DFT results

With r²SCAN+rVV10 shifted to the HSE06 gap, we obtain for BaCeBr₆ [Cc] a refractive index in the long-wavelength limit of 1.94, an ε_inf of 3.77, a 589 nm refractive index of 2.09, a birefringence in the long-wavelength limit of 0.050, a double refraction for 589 nm light of 0.067 and a photon energy at which the direct absorption coefficient reaches 1 μm⁻¹ of 2.59 eV. Calculations on CuAs2O4 [P42/mbc] with r²SCAN shifted to the HSE06 gap yield a refractive index in the long-wavelength limit of 1.89, an ε_inf of 3.56, a 589 nm refractive index of 1.93, a birefringence in the long-wavelength limit of 0.111, a double refraction for 589 nm light of 0.115 and an Abbe number V_d of 28. As measured, it has a refractive index of 1.9 (in the basal plane, mineral optics in visible light). With r²SCAN+rVV10 shifted to the HSE06 gap, we obtain for OsBr2Cl6 [P21/c] a refractive index in the long-wavelength limit of 2.38, an ε_inf of 5.67, a 589 nm refractive index of 2.50, a birefringence in the long-wavelength limit of 0.645, a double refraction for 589 nm light of 0.421 and a photon energy at which the direct absorption coefficient reaches 1 μm⁻¹ of 1.78 eV. With r²SCAN+rVV10 shifted to the HSE06 gap, we obtain for C₁₃H₁₃NO₆ [P1̄] a refractive index in the long-wavelength limit of 1.81, an ε_inf of 3.27, a 589 nm refractive index of 1.92, a birefringence in the long-wavelength limit of 0.509, a double refraction for 589 nm light of 0.721 and a photon energy at which the direct absorption coefficient reaches 1 μm⁻¹ of 3.03 eV. Calculations on ScCr₃O₉ [Cc] with r²SCAN+U shifted to the HSE06 gap yield a refractive index in the long-wavelength limit of 2.20, an ε_inf of 4.85, a 589 nm refractive index of 2.64, a birefringence in the long-wavelength limit of 0.171, a double refraction for 589 nm light of 0.587 and a photon energy at which the direct absorption coefficient reaches 1 μm⁻¹ of 2.29 eV. Calculations on C₅H₁₂O₄ [I4̄] with r²SCAN+rVV10 shifted to the HSE06 gap yield a refractive index in the long-wavelength limit of 1.57, an ε_inf of 2.48, a 589 nm refractive index of 1.58, a birefringence in the long-wavelength limit of 0.026, a double refraction for 589 nm light of 0.025 and an Abbe number V_d of 80. With r²SCAN shifted to the HSE06 gap, we obtain for Sr2LaF7 [P3m1] a refractive index in the long-wavelength limit of 1.52, an ε_inf of 2.30, a 589 nm refractive index of 1.52, a birefringence in the long-wavelength limit of 0.006, a double refraction for 589 nm light of 0.006 and an Abbe number V_d of 100. Calculations on Li₂UMoO₆ [P1] with r²SCAN+U shifted to the HSE06 gap yield a refractive index in the long-wavelength limit of 2.47, an ε_inf of 6.11, a 589 nm refractive index of 3.16, a birefringence in the long-wavelength limit of 0.155, a double refraction for 589 nm light of 0.679 and a photon energy at which the direct absorption coefficient reaches 1 μm⁻¹ of 1.64 eV. With r²SCAN shifted to the HSE06 gap, we obtain for Ba₂ZrSnO₆ [Fm3̄m] a refractive index in the long-wavelength limit of 1.99, an ε_inf of 3.96, a 589 nm refractive index of 2.02, an Abbe number V_d of 43, a photon energy at which the direct absorption coefficient reaches 1 μm⁻¹ of 6.30 eV and a calculated onset energy in excess of the band gap E_g of 0.45 eV. Calculations on Sc₃GaTe₆ [Cmc2₁] with r²SCAN+rVV10 shifted to the HSE06 gap yield a refractive index in the long-wavelength limit of 3.33, an ε_inf of 11.1, a 589 nm refractive index of 4.16, a birefringence in the long-wavelength limit of 0.044, a double refraction for 589 nm light of 0.285 and a photon energy at which the direct absorption coefficient reaches 1 μm⁻¹ of 1.43 eV. Calculations on RbGa(SeO₄)₂ [C2/m] with r²SCAN shifted to the HSE06 gap yield a refractive index in the long-wavelength limit of 1.67, an ε_inf of 2.80, a 589 nm refractive index of 1.69, a birefringence in the long-wavelength limit of 0.033, a double refraction for 589 nm light of 0.033 and an Abbe number V_d of 50. With r²SCAN+rVV10 shifted to the HSE06 gap, we obtain for TlAgTe₃ [C2/c] a refractive index in the long-wavelength limit of 4.25, an ε_inf of 18.0, a 589 nm refractive index of 4.42, a birefringence in the long-wavelength limit of 1.744, a double refraction for 589 nm light of 1.429 and a photon energy at which the direct absorption coefficient reaches 1 μm⁻¹ of 1.27 eV. Calculations on BaZnFeF7 [P21/c] with r²SCAN+U shifted to the HSE06 gap yield a refractive index in the long-wavelength limit of 1.56, an ε_inf of 2.42, a 589 nm refractive index of 1.57, a birefringence in the long-wavelength limit of 0.016, a double refraction for 589 nm light of 0.017 and an Abbe number V_d of 59. With r²SCAN shifted to the HSE06 gap, we obtain for Li₂NpMo₂O₁₀ [P1̄] a refractive index in the long-wavelength limit of 1.86, an ε_inf of 3.46, a 589 nm refractive index of 1.89, a birefringence in the long-wavelength limit of 0.062, a double refraction for 589 nm light of 0.066 and an Abbe number V_d of 36. With r²SCAN shifted to the HSE06 gap+SOC, we obtain for Rb2KAt3 [P-3m1] a refractive index in the long-wavelength limit of 1.82, an ε_inf of 3.32, a 589 nm refractive index of 1.90, a birefringence in the long-wavelength limit of 0.001, a double refraction for 589 nm light of 0.001 and an Abbe number V_d of 14. With r²SCAN+rVV10 shifted to the HSE06 gap, we obtain for C₅H₈O₅ [C2] a refractive index in the long-wavelength limit of 1.55, an ε_inf of 2.41, a 589 nm refractive index of 1.57, a birefringence in the long-wavelength limit of 0.051, a double refraction for 589 nm light of 0.052 and an Abbe number V_d of 67. With r²SCAN shifted to the HSE06 gap, we obtain for Ba₂YNbO₆ [C2/m] a refractive index in the long-wavelength limit of 2.05, an ε_inf of 4.21, a 589 nm refractive index of 2.10, a birefringence in the long-wavelength limit of 0.008, a double refraction for 589 nm light of 0.008 and an Abbe number V_d of 31. Calculations on Fr₂P₃ [Fmmm] with r²SCAN+rVV10 shifted to the HSE06 gap yield a refractive index in the long-wavelength limit of 2.46, an ε_inf of 6.04, a 589 nm refractive index of 3.44, a birefringence in the long-wavelength limit of 0.519, a double refraction for 589 nm light of 2.085 and a photon energy at which the direct absorption coefficient reaches 1 μm⁻¹ of 1.84 eV. Calculations on BaPb₂(CO₃)₂F₂ [R3̄m] with r²SCAN+rVV10 shifted to the HSE06 gap yield a refractive index in the long-wavelength limit of 1.91, an ε_inf of 3.65, a 589 nm refractive index of 1.95, a birefringence in the long-wavelength limit of 0.176, a double refraction for 589 nm light of 0.195 and an Abbe number V_d of 32. With r²SCAN+rVV10 shifted to the HSE06 gap, we obtain for Cs₆AuI₂Br₃ [C2/m] a refractive index in the long-wavelength limit of 1.74, an ε_inf of 3.02, a 589 nm refractive index of 1.79, a birefringence in the long-wavelength limit of 0.001, a double refraction for 589 nm light of 0.002 and an Abbe number V_d of 19. With r²SCAN shifted to the HSE06 gap, we obtain for LiNiPaSe3 [P21/m] a refractive index in the long-wavelength limit of 3.65, an ε_inf of 13.3, a 589 nm refractive index of 3.53, a birefringence in the long-wavelength limit of 0.726, a double refraction for 589 nm light of 1.493 and a photon energy at which the direct absorption coefficient reaches 1 μm⁻¹ of 0.87 eV. With r²SCAN shifted to the HSE06 gap, we obtain for NaSr₂GaP₃ [C2/m] a refractive index in the long-wavelength limit of 2.78, an ε_inf of 7.75, a 589 nm refractive index of 3.23, a birefringence in the long-wavelength limit of 0.210, a double refraction for 589 nm light of 0.339 and a photon energy at which the direct absorption coefficient reaches 1 μm⁻¹ of 1.97 eV. With r²SCAN shifted to the HSE06 gap, we obtain for Na₃In₃OsO₈ [R3̄m] a refractive index in the long-wavelength limit of 2.19, an ε_inf of 4.81, a 589 nm refractive index of 1.87, a birefringence in the long-wavelength limit of 0.444, a double refraction for 589 nm light of 0.012 and a photon energy at which the direct absorption coefficient reaches 1 μm⁻¹ of 1.32 eV. Calculations on C₉H₁₃CuN₄S₄ [P1̄] with r²SCAN+rVV10 shifted to the HSE06 gap yield a refractive index in the long-wavelength limit of 2.13, an ε_inf of 4.55, a 589 nm refractive index of 2.54, a birefringence in the long-wavelength limit of 0.758, a double refraction for 589 nm light of 1.671 and a photon energy at which the direct absorption coefficient reaches 1 μm⁻¹ of 1.48 eV.